First-principles data

## MoTe2O7 (P21/c)
HSE results
calculated band gap: 4.18 eV

## S2 Sc2 Te1 (#71)
HSE results
calculated band gap: 1.61 eV

## Al1 In1 Li2 Te4 (#82)
an optimally tuned hybrid with spin-orbit coupling results
calculated band gap: 2.88 eV

## Cd7 Cr1 Hg8 S8 Te8 (#1)
HSE results
calculated band gap: 0.37 eV

## Hf1 O4 V1 (#12)
HSE results
calculated band gap: 3.16 eV

## Sr14Nb6O29 (P1)
HSE results
calculated band gap: 5.21 eV

## monoclinic barium bismuthate (#12)
r²SCANh results
calculated band gap: 0.88 eV

## Al1 Cd1 S1 Sb1 (#160)
DD-RSH-CAM with spin-orbit coupling results
calculated band gap: 1.04 eV

## Bi3 Cl1 O4 (#15), start: r²SCAN
GW (G0W0 from r²SCAN) results
calculated band gap: 4.01 eV
observed: band gap = 3.16 eV (powder, optical absorption edge)

## CsYMo2O8 (P2/c)
HSE results
calculated band gap: 5.03 eV

## calcite-type aluminum orthoborate
HSE results
calculated band gap: 7.95 eV

## Cd3 S1 Te2 (#9)
HSE results
calculated band gap: 1.54 eV